Relaxed structures from a DFT study of Be on Al's site in AlF3 (R-3c)

They can include metastable forms and reference structures, such as a clean host or a free molecule. Learned potentials proposed many of the starting structures, and made any amorphous part.

A periodic cell (15 Al, 1 Be and 48 F atoms, charge +2, net moment 3 μB), relaxed in HSE06 with forces of up to 0.19 eV/Å left:
64
Lattice="-4.884 -8.4593 0 -9.768 0 0 -4.884 -2.8198 -8.323" pbc="T T T"
Al -12.198 -7.047 -8.305
Al -9.816 -2.84 -8.319
F -6.305 -2.81 -7.621
F -6.92 -5.553 -7.37
F -9.001 -10.088 -7.322
F -14.336 -9.89 -7.292
F -11.1 -8.128 -7.313
F -16.048 -8.046 -7.294
F -8.712 -7.485 -7.255
F -13.593 -7.442 -7.273
F -11.901 -5.591 -7.258
F -8.765 -3.885 -7.258
F -11.271 -3.187 -7.302
F -13.821 -3.581 -7.082
Al -14.648 -8.464 -6.241
Al -7.449 -4.365 -6.18
Al -9.776 -8.362 -6.139
Al -12.15 -4.207 -6.147
F -10.745 -9.569 -5.292
F -5.929 -4.602 -5.283
F -7.668 -2.865 -5.283
F -15.689 -9.462 -5.172
F -13.206 -8.868 -5.247
F -15.024 -7.042 -5.198
F -10.307 -7.018 -5.167
F -8.352 -5.461 -5.192
F -13.234 -5.243 -5.184
F -10.698 -4.535 -5.204
F -8.374 -8.785 -5.138
F -12.554 -2.809 -5.129
Al -4.916 -5.643 -4.161
Al -7.29 -1.43 -4.218
Al -7.301 -9.84 -4.104
Al -9.791 -5.647 -4.147
F -11.807 -8.419 -3.204
F -6.273 -2.437 -3.16
F -8.694 -1.82 -3.175
F -8.866 -6.759 -3.104
F -13.68 -6.722 -3.07
F -6.344 -6.023 -3.097
F -11.236 -5.859 -3.131
F -9.259 -4.282 -3.144
F -4.525 -4.247 -3.134
F -11.119 -2.42 -3.072
F -3.822 -1.776 -3.075
F -6.908 -8.443 -3.029
Al -12.172 -7 -2.202
Al -9.679 -2.893 -2.155
Al -7.445 -7.028 -2.098
Al -4.888 -2.829 -2.083
F -13.334 -8.467 -1.069
F -10.896 -7.484 -1.075
F -10.771 -3.817 -1.067
F -9.962 -1.234 -1.103
F -8.376 -8.079 -1.009
F -12.627 -5.747 -1.007
F -7.737 -5.637 -1.04
F -5.929 -3.856 -1.037
F -3.48 -3.258 -1.044
F -8.355 -3.161 -1.018
F -5.277 -1.431 -1.024
F -5.882 -7.374 -0.85
Be -14.585 -8.392 -0.016
Al -12.192 -4.251 -0.03

A periodic cell (15 Al, 1 Be and 48 F atoms, net moment 1 μB), relaxed in DD-RSH-CAM with forces of up to 0.15 eV/Å left:
64
Lattice="-4.884 -8.4593 0 -9.768 0 0 -4.884 -2.8198 -8.323" pbc="T T T"
Al -7.331 -7.041 -8.317
Al -9.772 -2.823 -8.321
Be -9.743 -10.994 -8.07
F -14.383 -9.862 -7.285
F -15.998 -7.971 -7.299
F -11.117 -7.987 -7.304
F -13.567 -7.521 -7.291
F -11.975 -5.628 -7.315
F -6.988 -5.604 -7.341
F -13.558 -3.667 -7.32
F -8.62 -3.729 -7.332
F -6.143 -3.255 -7.253
F -9.402 -9.789 -7.244
F -8.668 -7.455 -7.24
F -11.07 -3.315 -7.235
Al -12.258 -4.205 -6.276
Al -7.279 -4.198 -6.28
Al -14.651 -8.457 -6.246
Al -9.762 -8.446 -6.236
F -8.443 -5.197 -5.307
F -15.738 -9.394 -5.202
F -10.854 -9.415 -5.213
F -13.3 -8.938 -5.199
F -14.923 -7.053 -5.205
F -10.113 -7.085 -5.215
F -13.344 -5.145 -5.239
F -10.911 -4.748 -5.179
F -6.01 -4.717 -5.166
F -12.481 -2.803 -5.195
F -7.619 -2.831 -5.185
F -8.41 -8.881 -5.148
Al -12.204 -9.87 -4.17
Al -7.322 -9.864 -4.158
Al -9.764 -5.729 -4.214
Al -4.883 -5.64 -4.162
F -13.529 -6.557 -3.154
F -8.606 -6.639 -3.198
F -9.398 -4.342 -3.197
F -11.089 -2.42 -3.154
F -11.97 -8.49 -3.102
F -6.975 -8.52 -3.056
F -11.073 -6.173 -3.068
F -6.194 -6.139 -3.083
F -4.608 -4.222 -3.123
F -6.246 -2.356 -3.127
F -8.706 -1.899 -3.108
F -3.78 -1.881 -3.105
Al -9.727 -3.007 -2.228
Al -4.886 -2.819 -2.083
Al -12.268 -7.091 -2.035
Al -7.274 -7.075 -2.035
F -13.427 -7.997 -1.055
F -8.463 -7.968 -1.076
F -7.635 -5.613 -1.073
F -5.985 -3.759 -1.057
F -10.838 -3.708 -1.075
F -8.447 -3.279 -1.067
F -10.103 -1.363 -1.091
F -10.925 -7.559 -0.986
F -12.476 -5.627 -1.032
F -3.525 -3.29 -1.041
F -5.161 -1.421 -1.038
F -5.997 -7.512 -0.919
Al -7.328 -4.23 -0.006

A periodic cell (15 Al, 1 Be and 48 F atoms, charge -1), relaxed in DD-RSH-CAM:
64
Lattice="-4.884 -8.4593 0 -9.768 0 0 -4.884 -2.8198 -8.323" pbc="T T T"
Be -9.769 -11.274 -8.317
F -14.359 -9.866 -7.281
F -9.533 -9.886 -7.299
F -16.014 -8.012 -7.284
F -11.14 -7.967 -7.26
F -13.58 -7.505 -7.285
F -8.688 -7.532 -7.312
F -7.062 -5.667 -7.259
F -11.944 -5.63 -7.309
F -8.672 -3.763 -7.308
F -13.561 -3.719 -7.294
F -11.095 -3.285 -7.261
F -6.209 -3.314 -7.3
Al -9.76 -8.513 -6.282
Al -12.257 -4.209 -6.282
Al -7.281 -4.197 -6.282
Al -14.649 -8.459 -6.244
F -15.72 -9.413 -5.203
F -10.843 -9.386 -5.172
F -13.286 -8.907 -5.204
F -8.391 -8.948 -5.225
F -14.943 -7.052 -5.207
F -9.98 -7.065 -5.213
F -13.317 -5.176 -5.224
F -8.42 -5.116 -5.211
F -10.888 -4.738 -5.216
F -5.979 -4.7 -5.176
F -12.468 -2.83 -5.176
F -7.59 -2.796 -5.224
Al -14.649 -5.64 -4.163
Al -9.766 -5.639 -4.162
Al -12.208 -1.41 -4.163
Al -7.324 -1.41 -4.163
F -7.062 -8.449 -3.15
F -13.553 -6.581 -3.15
F -8.689 -1.894 -3.154
F -11.942 -8.484 -3.101
F -8.642 -6.542 -3.111
F -11.111 -6.163 -3.115
F -6.214 -6.105 -3.102
F -9.549 -4.214 -3.114
F -4.589 -4.227 -3.118
F -6.246 -2.373 -3.121
F -11.14 -2.331 -3.102
F -3.812 -1.865 -3.122
Al -4.881 -2.82 -2.082
Al -12.25 -7.082 -2.044
Al -7.274 -7.071 -2.043
Al -9.773 -2.766 -2.043
F -8.437 -7.995 -1.065
F -12.47 -5.613 -1.066
F -8.39 -3.311 -1.066
F -13.322 -7.964 -1.026
F -5.97 -7.559 -1.029
F -10.86 -7.517 -1.018
F -7.588 -5.648 -1.017
F -5.952 -3.773 -1.04
F -10.843 -3.749 -1.013
F -3.519 -3.267 -1.041
F -10 -1.395 -1.028
F -5.174 -1.413 -1.044
Al -12.207 -4.23 -0.002
Al -7.324 -4.23 -0.001
Al -4.882 0 -0.001

A periodic cell (15 Al, 1 Be and 48 F atoms, net moment 1 μB), relaxed in DD-RSH-CAM with forces of up to 0.10 eV/Å left:
64
Lattice="-4.884 -8.4593 0 -9.768 0 0 -4.884 -2.8198 -8.323" pbc="T T T"
Al -14.646 -11.278 -8.322
Al -7.332 -7.039 -8.315
Be -9.667 -11.013 -8.082
F -14.371 -9.86 -7.285
F -15.997 -7.973 -7.299
F -11.118 -7.968 -7.286
F -13.567 -7.516 -7.291
F -11.981 -5.618 -7.325
F -6.988 -5.605 -7.334
F -13.569 -3.668 -7.343
F -8.627 -3.734 -7.323
F -11.082 -3.304 -7.25
F -9.418 -9.788 -7.249
F -8.671 -7.456 -7.247
F -6.146 -3.241 -7.223
Al -12.256 -4.203 -6.284
Al -7.273 -4.189 -6.274
Al -14.65 -8.457 -6.247
Al -9.763 -8.446 -6.238
F -8.436 -5.193 -5.3
F -15.739 -9.402 -5.214
F -10.856 -9.4 -5.201
F -13.302 -8.929 -5.188
F -8.409 -8.883 -5.161
F -14.926 -7.054 -5.203
F -10.09 -7.079 -5.212
F -13.343 -5.145 -5.249
F -10.905 -4.744 -5.193
F -6.009 -4.718 -5.155
F -12.496 -2.805 -5.212
F -7.626 -2.823 -5.176
Al -17.096 -9.868 -4.175
Al -12.205 -9.866 -4.164
Al -9.756 -5.717 -4.211
Al -14.648 -5.64 -4.159
F -13.523 -6.56 -3.151
F -8.606 -6.627 -3.179
F -9.409 -4.327 -3.202
F -11.095 -2.42 -3.171
F -11.967 -8.486 -3.093
F -6.986 -8.517 -3.082
F -11.075 -6.163 -3.083
F -6.186 -6.144 -3.08
F -4.602 -4.227 -3.117
F -6.244 -2.353 -3.126
F -8.713 -1.885 -3.092
F -3.78 -1.885 -3.113
Al -9.738 -2.999 -2.228
Al -4.884 -2.818 -2.083
Al -12.253 -7.08 -2.033
Al -7.26 -7.087 -2.035
F -8.441 -7.981 -1.071
F -5.986 -3.751 -1.052
F -10.841 -3.731 -1.083
F -8.458 -3.286 -1.065
F -13.384 -7.975 -1.019
F -5.965 -7.58 -0.96
F -10.892 -7.538 -0.999
F -12.475 -5.618 -1.037
F -7.598 -5.636 -1.046
F -3.524 -3.281 -1.038
F -10.257 -1.435 -1.05
F -5.153 -1.413 -1.042
Al -7.326 -4.232 -0.006

A periodic cell (15 Al, 1 Be and 48 F atoms, charge +1, net moment 2 μB), relaxed in DD-RSH-CAM with forces of up to 0.15 eV/Å left:
64
Lattice="-4.884 -8.4593 0 -9.768 0 0 -4.884 -2.8198 -8.323" pbc="T T T"
Al -12.195 -7.045 -8.317
Be -4.957 -3.112 -7.736
F -11.1 -8.056 -7.351
F -8.667 -7.658 -7.353
F -11.246 -3.274 -7.404
F -9.546 -10.066 -7.307
F -14.445 -9.882 -7.297
F -15.984 -7.957 -7.296
F -13.539 -7.572 -7.307
F -7.139 -5.656 -7.262
F -6.352 -3.301 -7.286
F -11.928 -5.678 -7.235
F -8.762 -3.766 -7.222
F -13.674 -3.925 -7.081
Al -14.649 -8.461 -6.25
Al -9.768 -8.53 -6.289
Al -12.191 -4.251 -6.219
Al -7.36 -4.244 -6.221
F -10.017 -7.023 -5.291
F -5.91 -4.69 -5.267
F -10.727 -4.594 -5.333
F -15.755 -9.352 -5.192
F -10.868 -9.41 -5.23
F -13.305 -8.964 -5.219
F -8.434 -8.974 -5.217
F -14.869 -7.039 -5.208
F -7.609 -2.851 -5.154
F -12.427 -2.834 -5.185
F -13.183 -5.208 -5.067
F -8.324 -5.208 -5.13
Al -9.773 -5.551 -4.256
Al -12.209 -9.87 -4.173
Al -4.888 -5.637 -4.173
Al -12.207 -1.412 -4.165
F -11.208 -5.937 -3.316
F -11.916 -8.379 -3.191
F -6.349 -6.106 -3.216
F -7.114 -8.414 -3.105
F -8.891 -6.581 -3.123
F -4.667 -4.256 -3.109
F -9.518 -4.16 -3.127
F -6.225 -2.3 -3.116
F -11.092 -2.231 -3.062
F -3.779 -1.911 -3.131
F -8.646 -1.802 -3.058
F -13.636 -6.628 -3.008
Al -12.078 -6.924 -2.257
Al -7.515 -6.979 -2.22
Al -4.881 -2.82 -2.087
Al -9.753 -2.708 -2.015
F -10.818 -7.499 -1.157
F -5.783 -7.437 -1.205
F -12.409 -5.687 -1.075
F -7.528 -5.654 -1.094
F -3.539 -3.343 -1.058
F -5.1 -1.386 -1.061
F -8.354 -7.942 -1.01
F -10.859 -3.657 -1.009
F -5.983 -3.719 -1.036
F -8.418 -3.274 -1.002
F -13.031 -8.246 -0.925
F -9.933 -1.207 -0.94
Al -12.207 -4.232 -0.005
Al -4.893 -0.005 -0.001

A periodic cell (15 Al, 1 Be and 48 F atoms, charge +2, net moment 3 μB), relaxed in DD-RSH-CAM with forces of up to 0.17 eV/Å left:
64
Lattice="-4.884 -8.4593 0 -9.768 0 0 -4.884 -2.8198 -8.323" pbc="T T T"
Al -7.316 -7.027 -8.315
Al -9.77 -2.834 -8.315
Be -5.242 -2.982 -7.98
F -9.072 -9.815 -7.389
F -7.006 -5.529 -7.39
F -13.772 -3.665 -7.414
F -11.226 -3.295 -7.387
F -14.471 -9.867 -7.307
F -11.012 -7.991 -7.312
F -15.968 -7.895 -7.297
F -13.502 -7.589 -7.295
F -12.025 -5.624 -7.295
F -8.653 -7.474 -7.18
F -8.735 -3.738 -7.207
F -6.338 -3.112 -7.037
Al -14.64 -8.457 -6.251
Al -12.246 -4.205 -6.278
Al -7.389 -4.241 -6.176
Al -9.796 -8.275 -6.095
F -10.842 -9.458 -5.323
F -8.428 -5.35 -5.329
F -12.542 -2.743 -5.326
F -15.781 -9.342 -5.222
F -13.303 -8.993 -5.213
F -14.841 -7.051 -5.196
F -13.337 -5.086 -5.226
F -6.047 -4.765 -5.157
F -10.844 -4.633 -5.232
F -8.465 -8.867 -5.134
F -10.242 -7.012 -5.073
F -7.689 -2.896 -5.038
Al -12.195 -9.854 -4.171
Al -14.651 -5.642 -4.16
Al -9.718 -5.599 -4.208
Al -12.196 -1.423 -4.176
F -11.834 -8.331 -3.267
F -9.213 -4.222 -3.279
F -11.028 -2.444 -3.258
F -8.646 -6.603 -3.138
F -13.476 -6.534 -3.111
F -11.02 -5.835 -3.053
F -4.669 -4.239 -3.117
F -6.21 -2.256 -3.117
F -3.729 -1.947 -3.123
F -6.998 -8.551 -3.024
F -6.139 -6.243 -3.045
F -8.671 -1.752 -2.978
Al -9.697 -2.972 -2.252
Al -12.037 -6.909 -2.223
Al -7.303 -7.099 -2.066
Al -4.876 -2.819 -2.087
F -13.274 -8.24 -1.259
F -10.848 -3.742 -1.154
F -10.878 -7.575 -1.113
F -6.013 -3.699 -1.052
F -8.355 -7.982 -0.978
F -12.473 -5.72 -0.97
F -7.472 -5.69 -1.025
F -3.544 -3.368 -1.04
F -8.483 -3.293 -1.038
F -5.074 -1.409 -1.044
F -5.731 -7.777 -0.863
F -10.701 -1.484 -0.944
Al -7.314 -4.235 -0.01

A periodic cell (16 Al and 48 F atoms), relaxed in DD-RSH-CAM with forces of up to 0.11 eV/Å left:
64
Lattice="-4.884 -8.4593 0 -9.768 0 0 -4.884 -2.8198 -8.323" pbc="T T T"
Al -17.082 -7.054 -8.322
Al -12.198 -7.054 -8.321
Al -14.645 -2.823 -8.319
Al -9.756 -2.822 -8.321
F -14.387 -9.867 -7.289
F -9.473 -9.875 -7.279
F -15.989 -7.97 -7.275
F -11.103 -7.996 -7.296
F -13.545 -7.53 -7.273
F -8.663 -7.52 -7.271
F -11.927 -5.645 -7.276
F -7.047 -5.628 -7.302
F -13.565 -3.773 -7.275
F -8.679 -3.751 -7.261
F -11.132 -3.291 -7.297
F -6.246 -3.28 -7.284
Al -14.641 -8.464 -6.241
Al -9.755 -8.465 -6.242
Al -12.201 -4.234 -6.241
Al -7.314 -4.234 -6.24
F -15.737 -9.398 -5.21
F -10.851 -9.405 -5.214
F -13.293 -8.956 -5.204
F -8.41 -8.935 -5.189
F -14.894 -7.059 -5.191
F -10.041 -7.051 -5.204
F -13.27 -5.174 -5.183
F -8.387 -5.187 -5.197
F -10.829 -4.69 -5.205
F -5.944 -4.716 -5.221
F -12.476 -2.816 -5.212
F -7.574 -2.835 -5.183
Al -14.639 -5.646 -4.156
Al -9.757 -5.645 -4.158
Al -12.199 -1.413 -4.16
Al -7.313 -1.411 -4.159
F -11.943 -8.451 -3.134
F -7.037 -8.471 -3.111
F -13.57 -6.576 -3.092
F -8.684 -6.6 -3.113
F -11.127 -6.096 -3.123
F -6.241 -6.116 -3.13
F -9.473 -4.235 -3.116
F -4.621 -4.231 -3.124
F -11.102 -2.353 -3.135
F -6.221 -2.331 -3.113
F -8.662 -1.881 -3.106
F -3.776 -1.892 -3.111
Al -12.197 -7.055 -2.076
Al -7.317 -7.057 -2.077
Al -9.759 -2.822 -2.077
Al -4.873 -2.823 -2.078
F -10.832 -7.533 -1.059
F -13.277 -8.008 -1.035
F -8.385 -8 -1.024
F -5.945 -7.507 -1.044
F -12.466 -5.659 -1.018
F -7.582 -5.643 -1.041
F -10.851 -3.762 -1.048
F -5.968 -3.751 -1.042
F -8.411 -3.289 -1.023
F -3.525 -3.314 -1.042
F -10.037 -1.41 -1.042
F -5.125 -1.417 -1.032

A periodic cell (15 Al, 1 Be and 48 F atoms, charge +3), relaxed in HSE06 with forces of up to 0.16 eV/Å left:
64
Lattice="-4.884 -8.4593 0 -9.768 0 0 -4.884 -2.8198 -8.323" pbc="T T T"
Al -17.056 -7.086 -8.315
Al -12.168 -7.041 -8.312
Al -9.878 -2.878 -8.254
F -18.508 -10.266 -7.357
F -6.942 -5.593 -7.362
F -14.301 -9.916 -7.289
F -11.097 -8.195 -7.334
F -16.014 -8.065 -7.266
F -8.712 -7.574 -7.262
F -13.539 -7.464 -7.263
F -11.359 -3.182 -7.311
F -11.788 -5.604 -7.241
F -8.856 -3.917 -7.179
F -6.547 -3.05 -7.227
F -13.947 -3.084 -6.954
Al -14.614 -8.463 -6.219
Al -7.362 -4.308 -6.184
Al -9.793 -8.355 -6.112
Al -11.965 -4.263 -6.069
F -5.795 -4.572 -5.35
F -10.763 -9.567 -5.275
F -15.662 -9.478 -5.169
F -13.191 -8.906 -5.221
F -8.382 -8.862 -5.162
F -14.95 -7.036 -5.181
F -10.281 -6.989 -5.175
F -8.212 -5.506 -5.192
F -13.128 -5.257 -5.237
F -10.506 -4.491 -5.189
F -12.447 -2.882 -5.062
F -7.735 -2.947 -5.089
Al -9.643 -5.663 -4.174
Al -14.582 -5.585 -4.221
Al -7.301 -1.457 -4.161
Al -12.147 -1.389 -4.094
F -11.119 -5.797 -3.168
F -6.304 -5.835 -3.242
F -4.429 -4.192 -3.184
F -11.859 -8.416 -3.12
F -6.868 -8.383 -3.085
F -8.814 -6.828 -3.106
F -13.603 -6.646 -3.067
F -9.113 -4.345 -3.12
F -6.229 -2.407 -3.116
F -8.703 -1.83 -3.092
F -11.075 -2.4 -3.009
F -3.762 -1.738 -3.031
Al -7.277 -6.859 -2.281
Al -12.057 -6.897 -2.247
Al -9.646 -3.005 -2.166
Al -4.836 -2.834 -2.079
F -10.832 -7.494 -1.086
F -7.775 -5.607 -1.108
F -10.737 -3.862 -1.06
F -5.905 -3.875 -1.053
F -8.907 -0.426 -1.089
F -6.024 -7.27 -1.018
F -12.557 -5.765 -0.99
F -3.452 -3.284 -1.032
F -8.349 -3.13 -0.967
F -5.226 -1.428 -1.005
F -8.213 -8.126 -0.856
F -10.001 -1.233 -0.908
Be -6.906 -8.005 -0.106

A periodic cell (15 Al, 1 Be and 48 F atoms, charge +2, net moment 3 μB), relaxed in HSE06 with forces of up to 0.18 eV/Å left:
64
Lattice="-4.884 -8.4593 0 -9.768 0 0 -4.884 -2.8198 -8.323" pbc="T T T"
Al -12.214 -7.034 -8.312
Al -9.753 -2.846 -8.285
Be -5.179 -3.485 -7.997
F -9.035 -9.474 -7.362
F -14.307 -9.866 -7.303
F -16.074 -8.067 -7.317
F -11.193 -8.111 -7.265
F -8.76 -7.523 -7.313
F -13.639 -7.423 -7.315
F -11.865 -5.613 -7.265
F -6.941 -5.628 -7.313
F -13.715 -3.829 -7.279
F -11.246 -3.154 -7.341
F -8.78 -3.887 -7.231
F -6.368 -3.147 -7.188
Al -14.664 -8.447 -6.252
Al -12.239 -4.18 -6.246
Al -7.385 -4.25 -6.181
Al -9.876 -8.385 -6.093
F -10.798 -9.613 -5.266
F -10.763 -4.448 -5.261
F -12.664 -2.736 -5.259
F -15.739 -9.434 -5.21
F -13.244 -8.853 -5.231
F -15.029 -7.026 -5.214
F -10.324 -6.949 -5.225
F -8.355 -5.4 -5.243
F -13.229 -5.223 -5.163
F -5.952 -4.608 -5.176
F -8.447 -8.703 -5.066
F -7.8 -2.868 -5.109
Al -9.811 -5.535 -4.251
Al -12.228 -9.863 -4.164
Al -7.347 -9.847 -4.157
Al -4.9 -5.639 -4.156
F -11.734 -8.337 -3.292
F -8.931 -6.694 -3.159
F -11.223 -5.773 -3.19
F -9.24 -4.203 -3.208
F -11.136 -2.456 -3.182
F -13.659 -6.72 -3.09
F -6.316 -6.078 -3.07
F -4.542 -4.251 -3.094
F -6.318 -2.396 -3.092
F -3.839 -1.8 -3.1
F -6.944 -8.456 -3.026
F -8.739 -1.635 -3.028
Al -12.128 -6.925 -2.266
Al -7.531 -7.008 -2.203
Al -9.715 -2.857 -2.186
Al -4.895 -2.82 -2.071
F -10.791 -7.437 -1.126
F -12.559 -5.649 -1.088
F -10.746 -3.87 -1.125
F -12.702 -8.213 -0.991
F -8.289 -8.057 -0.994
F -7.648 -5.685 -1.044
F -5.92 -3.84 -1.01
F -8.371 -3.165 -1.049
F -3.47 -3.213 -1.027
F -10.366 -1.49 -0.974
F -5.235 -1.389 -1.037
F -5.139 -8.027 -0.93
Al -12.139 -4.217 -0.074

A periodic cell (15 Al, 1 Be and 48 F atoms, charge +1, net moment 2 μB), relaxed in HSE06 with forces of up to 0.18 eV/Å left:
64
Lattice="-4.884 -8.4593 0 -9.768 0 0 -4.884 -2.8198 -8.323" pbc="T T T"
Be -4.907 -2.882 -7.591
F -11.178 -8.166 -7.362
F -14.291 -9.887 -7.295
F -16.057 -8.085 -7.314
F -8.739 -7.457 -7.298
F -13.623 -7.44 -7.298
F -11.823 -5.665 -7.271
F -6.919 -5.618 -7.334
F -8.767 -3.884 -7.268
F -11.236 -3.2 -7.316
F -9.311 -9.951 -7.239
F -13.711 -3.959 -7.171
F -6.347 -3.141 -7.213
Al -14.66 -8.474 -6.254
Al -9.774 -8.503 -6.276
Al -12.204 -4.257 -6.221
Al -7.354 -4.264 -6.228
F -10.806 -9.57 -5.257
F -10.259 -7.09 -5.282
F -8.332 -5.405 -5.258
F -15.695 -9.509 -5.204
F -13.251 -8.87 -5.215
F -8.377 -8.815 -5.173
F -15.033 -7.065 -5.209
F -10.735 -4.57 -5.244
F -5.897 -4.606 -5.225
F -12.58 -2.841 -5.168
F -13.185 -5.316 -5.136
F -7.779 -2.89 -5.137
Al -9.785 -5.72 -4.275
Al -7.327 -9.862 -4.157
Al -4.898 -5.66 -4.165
Al -7.324 -1.428 -4.185
F -11.796 -8.425 -3.214
F -8.848 -6.802 -3.19
F -6.393 -5.999 -3.197
F -11.206 -5.939 -3.2
F -9.273 -4.348 -3.2
F -6.908 -8.466 -3.082
F -13.688 -6.736 -3.059
F -4.517 -4.259 -3.115
F -11.12 -2.404 -3.057
F -6.301 -2.443 -3.128
F -8.742 -1.764 -3.056
F -3.834 -1.796 -3.111
Al -12.169 -7.011 -2.176
Al -7.432 -7.033 -2.168
Al -9.691 -3.004 -2.228
Al -4.891 -2.832 -2.088
F -10.78 -7.428 -1.101
F -12.565 -5.666 -1.065
F -7.779 -5.607 -1.12
F -5.954 -3.856 -1.062
F -10.774 -3.781 -1.068
F -3.478 -3.219 -1.052
F -5.267 -1.414 -1.053
F -14.774 -8.767 -0.961
F -12.942 -8.274 -0.998
F -8.321 -8.081 -1.025
F -5.89 -7.093 -1.049
F -8.415 -3.122 -1.014
Al -12.214 -4.235 -0.011
Al -7.335 -4.237 -0.001
Al -4.891 -0.02 0

A periodic cell (15 Al, 1 Be and 48 F atoms, net moment 1 μB), relaxed in HSE06 with forces of up to 0.17 eV/Å left:
64
Lattice="-4.884 -8.4593 0 -9.768 0 0 -4.884 -2.8198 -8.323" pbc="T T T"
Al -7.331 -7.015 -8.314
Al -9.758 -2.824 -8.32
Be -14.447 -2.72 -8.007
F -14.226 -9.86 -7.297
F -9.351 -9.82 -7.29
F -16.064 -8.081 -7.301
F -11.195 -8.09 -7.287
F -13.637 -7.412 -7.314
F -8.753 -7.367 -7.282
F -11.815 -5.642 -7.306
F -6.893 -5.619 -7.274
F -13.612 -3.864 -7.324
F -8.674 -3.832 -7.321
F -11.149 -3.192 -7.257
F -6.163 -3.143 -7.191
Al -14.652 -8.46 -6.254
Al -9.774 -8.443 -6.255
Al -12.228 -4.236 -6.27
Al -7.261 -4.178 -6.255
F -15.683 -9.534 -5.246
F -10.786 -9.484 -5.188
F -13.234 -8.8 -5.198
F -8.351 -8.798 -5.22
F -15.055 -7.062 -5.196
F -10.183 -7.037 -5.221
F -13.25 -5.288 -5.226
F -8.376 -5.235 -5.24
F -10.834 -4.585 -5.187
F -12.657 -2.821 -5.241
F -7.732 -2.794 -5.19
F -5.936 -4.616 -5.12
Al -12.206 -9.847 -4.157
Al -9.785 -5.639 -4.189
Al -12.233 -1.428 -4.217
Al -14.632 -5.66 -4.146
F -6.941 -8.484 -3.188
F -8.723 -6.677 -3.165
F -11.2 -2.49 -3.185
F -11.818 -8.477 -3.076
F -13.603 -6.702 -3.118
F -11.169 -6.033 -3.097
F -9.365 -4.241 -3.137
F -4.47 -4.241 -3.106
F -6.315 -2.466 -3.124
F -3.871 -1.775 -3.145
F -8.771 -1.731 -3.109
F -6.237 -6.068 -3.04
Al -9.782 -2.829 -2.157
Al -7.349 -7.113 -2.132
Al -4.888 -2.814 -2.089
Al -12.237 -7.077 -2.011
F -8.362 -8.121 -1.091
F -5.846 -7.791 -1.117
F -5.924 -3.87 -1.061
F -8.391 -3.174 -1.058
F -10.389 -1.318 -1.062
F -10.78 -7.398 -1.009
F -7.633 -5.722 -1.022
F -12.591 -5.595 -1.047
F -10.794 -3.783 -1.049
F -3.469 -3.148 -1.036
F -5.291 -1.41 -1.041
F -13.243 -8.073 -0.938
Al -7.33 -4.233 -0.017

A periodic cell (15 Al, 1 Be and 48 F atoms, charge +1, net moment 2 μB), relaxed in DD-RSH-CAM with forces of up to 0.15 eV/Å left:
64
Lattice="-4.884 -8.4593 0 -9.768 0 0 -4.884 -2.8198 -8.323" pbc="T T T"
Al -9.794 -2.837 -8.31
Be -10.169 -10.799 -8.21
F -6.993 -5.579 -7.366
F -14.471 -9.881 -7.291
F -9.458 -9.837 -7.269
F -11.11 -7.996 -7.34
F -15.99 -7.937 -7.282
F -13.554 -7.538 -7.297
F -8.646 -7.488 -7.296
F -8.64 -3.71 -7.277
F -11.196 -3.361 -7.29
F -6.121 -3.234 -7.306
F -11.938 -5.653 -7.195
F -13.806 -4.403 -7.147
Al -9.743 -8.411 -6.257
Al -7.23 -4.199 -6.289
Al -14.65 -8.458 -6.247
Al -12.047 -4.298 -6.069
F -10.029 -6.958 -5.281
F -5.828 -4.694 -5.279
F -12.539 -2.823 -5.287
F -15.754 -9.376 -5.206
F -10.839 -9.313 -5.193
F -13.29 -8.965 -5.234
F -8.409 -8.887 -5.175
F -14.839 -7.045 -5.185
F -8.259 -5.187 -5.232
F -10.644 -4.567 -5.151
F -7.493 -2.819 -5.222
F -13.105 -5.214 -4.994
Al -17.089 -9.861 -4.163
Al -12.183 -9.857 -4.183
Al -9.607 -5.625 -4.204
Al -14.632 -5.652 -4.128
F -8.667 -6.681 -3.206
F -6.26 -6.125 -3.16
F -11.036 -6.031 -3.183
F -11.092 -2.46 -3.249
F -8.655 -1.894 -3.16
F -11.991 -8.418 -3.111
F -9.311 -4.278 -3.096
F -4.639 -4.245 -3.1
F -6.209 -2.293 -3.121
F -3.768 -1.911 -3.131
F -7.018 -8.503 -3.045
F -13.588 -6.606 -2.999
Al -12.083 -6.938 -2.201
Al -9.731 -2.856 -2.158
Al -7.363 -7.028 -2.092
Al -4.876 -2.816 -2.082
F -10.222 -1.356 -1.254
F -8.499 -7.919 -1.056
F -7.704 -5.54 -1.148
F -10.838 -3.778 -1.115
F -3.516 -3.325 -1.067
F -11.014 -7.617 -1.018
F -12.464 -5.698 -1.032
F -5.998 -3.717 -1.04
F -8.443 -3.16 -0.964
F -5.112 -1.418 -1.024
F -6.091 -7.303 -0.937
F -13.86 -8.576 -0.765
Al -12.181 -4.214 -0.022
Al -7.341 -4.226 -0.023
